DFT-PBE gives CoMnNa2As2 (P-4m2, #115) (remark: doubtful) a length of lattice vector a of 3.963 angstrom, a lattice constant c of 7.093 angstrom, a crystal density of 4.617 g/cm³ and an average nearest-neighbor distance of 2.621 angstrom.
DFT-PBEsol gives a 2D form of SnPbNF (-2.4% biaxial strain in its plane) an electron affinity χ of 5.2 eV.
r2SCAN+D3(BJ) gives a 2D form of Bi2S3 (on the lattice of Bi2Se3) (remark: doubtful) a directional harmonic mean hole mass ⟨1/mh*⟩⁻¹ of 0.932 m₀.
DFT-PBEsol predicts that ordered CdS0.5Se0.5 (P4/nmm, #129) has an enthalpy of formation of -0.5 eV per atom.
DFT-PBEsol gives HgS (P3121, #152) an electronic density of states near the Fermi level (within about 0.2 eV) of 0.366 states/eV per atom.
PET-OMat-S (machine-learned potential) gives MnCoPt3Ni3 (P-4m2) (-0.75% biaxial strain in the (001) plane) a mean atomic volume of 13 Å³ per atom.
DFT-PBEsol predicts that HgCd5S6 (P3m1, #156) (+3.38% shear strain between [0001] and [11-20]) has an electron effective mass of 0.09 m₀.
DFT-PBEsol predicts that AlGaInN3 (Cmc21, #36) (remark: doubtful) has a directional harmonic mean hole mass ⟨1/mh*⟩⁻¹ of 0.508 m₀.
DFT-PBEsol gives BiNaS2 (R-3m, #166) a calculated Eg^dir of 1.526 eV. As measured, BiNaS2 (alloy, Fm-3m) has a band gap of 1.4 eV (nanostructure, optical absorption).
DFT (r2SCAN) predicts that cubic SrTiO3 (Pm-3m) (+3% biaxial strain in the (001) plane) has a mean atomic volume of 13 Å³ per atom. Experimentally, unstrained SrTiO3 (Pm-3m) has a volume of 11.91 Å³/atom (diffraction).
SevenNet-l3i5 (machine-learned potential) gives ordered Ba0.5Sr0.5PbO3 (P4/mmm, #123) a lowest ω_opt(Γ) (< 0 if imaginary) of -94.84 1/cm.
DFT-PBEsol gives a 2D form of GaS an in-plane ⟨Y2D⟩ of 83.77 N/m.
DFT-PBEsol predicts that RuFeCr2N (P4/mmm, #123) (+2% biaxial strain in the (110) plane) has a length of lattice vector a of 3.780 angstrom, a lattice constant c of 3.733 angstrom, a crystal density of 8.566 g/cm³, an average nearest-neighbor distance of 2.028 angstrom, a distance from nitrogen to the closest atom in its first coordination shell of 1.866 angstrom and a maximum first-shell bond length around nitrogen of 1.890 angstrom.
DFT-PBEsol gives InGaPAs (P-4m2) (-0.75% biaxial strain in the (001) plane) a lowest ω_opt(Γ) (< 0 if imaginary) of 45.58 1/cm.
PW91 gives a sheet of Al2NCl an ionization potential of 5.4 eV.
DFT-PBEsol predicts that Ni2CoPtGe2Si2 (Pm, #6) (-1% biaxial strain in the (010) plane) has a mean atomic volume of 13 Å³ per atom.
PBE+D4 gives ordered Cd0.5Zn0.5O (R3m, #160) (+1% biaxial strain in the (11-20) plane) (remark: without LO-TO splitting) a highest optical phonon frequency at Γ of 524 1/cm.
MACE-MPA-0 (machine-learned potential) gives Zr2LaNaO6 (Pmma, #51) (Pmma order with 33% unlike pairs) a mean atomic volume of 14 Å³ per atom.
DFT-PBE gives Nb2CN (P3m1, #156) (-1% uniaxial strain along [1-100]) a mean ε_trans of 0.429 %.
DFT (r2SCAN) gives PtMnBa3O6 (R-3c, #167) a calculated lowest unoccupied minus highest occupied band energy on the Brillouin-zone sampling grid (can exceed the band gap, 0 if smaller than 0.1 eV) of 2.01 eV.
DFT-PBE gives wurtzite AlN (-1.5% biaxial strain in the (0001) plane) a length of lattice vector a of 3.082 angstrom, a lattice constant c of 5.056 angstrom, a crystal density of 3.273 g/cm³, an average nearest-neighbor distance of 1.884 angstrom, a distance from nitrogen to the closest atom in its first coordination shell of 1.884 angstrom and a maximum first-shell bond length around nitrogen of 1.909 angstrom. Experimentally, unstrained AlN (P63mc) has a density of 3.3 g/cm³ (ceramic, 99% purity). Experimentally, unstrained AlN (wurtzite, P63mc) has a = 3.11, c = 4.97 Å.
DFT-PBEsol predicts that VTiHf2O8 (Pm, #6) (+2.25% biaxial strain in the (010) plane) has a highest spin moment of any atom of 0.927 μB and an avg. in-plane stress (+ = tension) of 4.742 GPa.
hybrid DFT (HSE06) gives WV3Se4Te4 (P3m1) a highest spin moment of any atom of 1.451 μB.
GFN1-xTB (tight binding) predicts that FeSi-type CoSi (at 6 GPa) has a mean atomic volume of 11 Å³ per atom.